Computed values

Ge1 K2 Mg1 O4 (I-4) by vdW-DF-C09 => mean electron mass 0.41 electron masses
Al2 Se1 Te1 (C2) by rMS-RPBEl => volume 22.6 Å³ per atom
Ta1 W1 (Cmme) by r²SCAN => volume 16.8 Å³ per atom
As3 In4 N1 (Pmm2) by r2SCAN+D3(BJ) => volume 24.3 Å³ per atom
O6 Si1 Sn1 Zn2 (R3) by HLE16 (remark: doubtful) => hole mass (harmonic mean over directions) 3.029 m_e
Mg2 O5 Zn3 (I4/mmm) by GGA-PBEsol => lowest optical phonon at the zone centre (negative if imaginary) 102.6 cm⁻¹
HfAgIn (P63/mmc), on the lattice of HfPdIn by HSE => density of states within about 0.2 eV of the Fermi level 0.457 states/eV per atom
L10 PtPd (P4/mmm) by GGA-PBEsol => resistivity at 300 K 7.8 μΩ cm
Cu2 La1 Ni3 (Cmmm) by MACE-MPA-0 (machine-learned potential) => volume 14.9 Å³ per atom
C49 TiSi2 (Cmcm), +4.5% uniaxial strain along [001] by GGA-PBEsol => volume 14.2 Å³ per atom [lab value: unstrained TiSi2 (Fddd): volume = 14.14 Å³/atom (diffraction)]
Ga4 Sb2 Sn1 Te1 (I-42m), under 8 GPa pressure by PET-OMat-S (machine-learned potential) => lowest optical phonon at the zone centre (negative if imaginary) 22.79 cm⁻¹
Hf1 Mg4 O8 Sn1 (F-43m) by GGA-PBEsol => shear modulus (Hill average) 66.40 GPa, Young's modulus (Hill average) 173.7 GPa, elastic constant C11 207.0 GPa, elastic constant C12 122.6 GPa, elastic constant C44 89.98 GPa